| Compound | Symmetry | experimental value | Method | Remark | Result |
|---|---|---|---|---|---|
| lacunar spinel GaV₄Se₈ | F-43m | a = 10.135 Å (diffraction) | RPBE | - | lattice parameter a 10.368 Å |
| monoclinic calcium pyrotantalate (Ca₂Ta₂O₇) | C2 | - | PBE0 | - | lattice parameter a 12.722 Å; lattice parameter b 7.386 Å; lattice parameter c 42.516 Å; ∠(a, c) 95.71 deg |
| α-manganese sulphate | - | a = 5.267, b = 8.046, c = 6.848 Å (diffraction, on the paper's own axes) | r2SCAN+D3 | D3 may have made this false | lattice parameter a 5.284 Å; lattice parameter b 8.007 Å; lattice parameter c 6.718 Å |
| cubic double perovskite barium zinc tungstate | - | a = 8.116 Å | PBE0 | - | lattice parameter a 8.121 Å |
| YbB6 | Pm-3m | a = 4.147 Å (cubic, CsCl type) | RPBE | - | lattice parameter a 4.156 Å |
| cubic LiCu₃TiS₄ | P-43m | a = 5.506 Å (single crystal, 293 K, single-crystal X-ray diffraction) | B3LYP | - | lattice parameter a 5.612 Å |
| rhombohedral nickel subsulphide (Ni₃S₂) | R32 | a = 5.74, c = 7.14 Å (heazlewoodite) | r2SCAN0 | - | lattice parameter a 6.003 Å; lattice parameter c 7.445 Å |
| monoclinic diboron trisulfide | - | - | revPBE+D3 | - | lattice parameter a 3.757 Å; lattice parameter b 10.637 Å; lattice parameter c 18.550 Å; ∠(a, c) 99.74 deg |